Within DFT-HSE06, La3CoGa3Ge2(10-10) [P-62m, no. 189] (t_film = 18.6 Å) is found to have a density of states within about 0.2 eV of the Fermi energy of 0.260 states/eV per atom, a spin polarization ratio near the Fermi energy of 32.52 % and a largest single-site spin moment (m_max) of 1.578 μB.

The neutral indium vacancy (V_In) (site 3 of 3) in ordered In0.6Ga0.4N [Cm, no. 8] (30 atoms per supercell) was studied in GAM, where its total magnetic moment per cell equals 2.99 μB and its largest single-site spin moment (m_max) equals 0.531 μB.

Within r2SCAN+rVV10, LaMn12 [I4/mmm, no. 139] (remark: doubtful: it includes the strain energy of another functional's geometry) is found to have a formation enthalpy of 0.21 eV per atom.

Te substituting for In in wurtzite InP [P63mc] (1 in 24) was studied in GW (G0W0@r2SCAN), where its calculated width of the largest electronic gap close to E_F equals 0.681 eV and its calculated electronic gap between occupied and empty levels equals 0.681 eV. As measured, InP (P63mc) has a band gap of 1.42 eV (nanostructure, 300 K, photoluminescence).

LuNi(010) [Pnma, no. 62] (t_film = 6.0 Å) was studied in DFT-HSE06 (remark: doubtful: it includes the strain energy of another functional's geometry), where its surface formation energy equals 1.39 J m⁻².

Within DFT-PBEsol, AuBi2Te(11-20) [R-3m, no. 166] (t_film = 6.3 Å) is found to have a density of states within about 0.2 eV of the Fermi energy of 0.491 states/eV per atom.

Within DFT-PBEsol, a neutral Au interstitial in Au2AgTe4 [C2/c] (28-atom cell) is found to have a density of states within about 0.4 eV of the Fermi energy of 0.397 states/eV per atom.

Within r2SCAN+SOC, Pd5Cu4 [I4/mmm] (remark: doubtful: it includes the strain energy of another functional's geometry) is found to have a formation enthalpy of -0.09 eV per atom.